First-principles data

In the lab, PbSe (Fm-3m) shows a band gap of 0.27 eV (approximate). Within hybrid DFT (HSE06), rock-salt lead selenide (space group Fm-3m) is found to have a calculated energy gap of 0.8 eV.

Experimentally, Lu (P63/mmc) at ambient pressure has a band gap of 0 eV (a metal, no gap). hexagonal lutetium (Lu) (space group P63/mmc) (pressurized to 4 GPa) was studied in DFT (r2SCAN), where its calculated energy gap equals 0.0 eV.

Within DFT (r2SCAN), CsCl-type YMg is found to have a calculated energy gap of 0.0 eV.

ScAg2 (space group I4/mmm) was studied in LDA (VWN), where its calculated energy gap equals 0.0 eV.

Experiment gives unstrained CdF2 (cubic fluorite, Fm-3m) a band gap of 8.0 eV. fluorite CdF2 (space group Fm-3m) (-1.6% biaxial strain in the (001) plane) was studied in HSE06@PBE, where its calculated energy gap equals 5.1 eV.

rhombohedral B2AsSb (space group R3m) ((11-20) biaxial strain, ε = +3%) was studied in HSE06@PBE, where its calculated energy gap equals 1.0 eV.

Within HSE06@PBE, rhombohedral K2SrC2O6 (space group R-3m) is found to have a calculated energy gap of 5.8 eV.

As measured, unstrained ZnAl2Se4 (I-4) has a band gap of 3.5 eV (single crystal, 298 K). tetragonal zinc aluminum selenide (ZnAl2Se4) (space group I-4) (at the lattice parameters of CdAl2Se4) was studied in HSE06@PBE, where its calculated energy gap equals 2.9 eV.

Within DFT (PBE), trigonal TiSiC2 (space group P3m1) (+2% uniaxial deformation along [1-100]) (remark: doubtful: the k-points may have missed a band edge, or a crossing of bands) is found to have a calculated energy gap of 1.2 eV.

Experiment gives SiC (2H, P63mc) at ambient pressure a band gap of 3.3 eV (indirect). Within GW (G0W0@PBE), 2H-silicon carbide (space group P63mc) (pressurized to 5 GPa) is found to have a calculated energy gap of 3.1 eV.

When GeTe (R3m) is measured, the optical gap is 0.5 eV. alpha-GeTe (space group R3m) was studied in DFT (r2SCAN), where its calculated energy gap equals 0.6 eV.

In experiments on unstrained Li2O (Fm-3m), the band gap is 8.0 eV. Within DFT (PBE), Li2O (space group Fm-3m) (+1.2% biaxial strain in the (111) plane) is found to have a calculated energy gap of 5.0 eV.